## wurtzite ZnO [P63mc]
HSE06+D3 results
Debye temperature: 409 K
experiment: Debye temperature 416 K (wurtzite, extrapolated to 0 K)

## BaFeSi4O10 [P4/ncc]
PBE+D3 results
remark: D3 may have made this false
lattice constant a: 7.551 Å
lattice constant c: 16.247 Å
experiment: a = 7.516, c = 16.077 Å (diffraction)

## B2 AlIr [#221]
RPBE results
lattice constant a: 3.031 Å
experiment: a = 2.985 Å (B2)

## sulvanite Cu3VS4 [P-43m]
r²SCAN results
remark: without LO-TO splitting
highest zone-center phonon: 452 cm⁻¹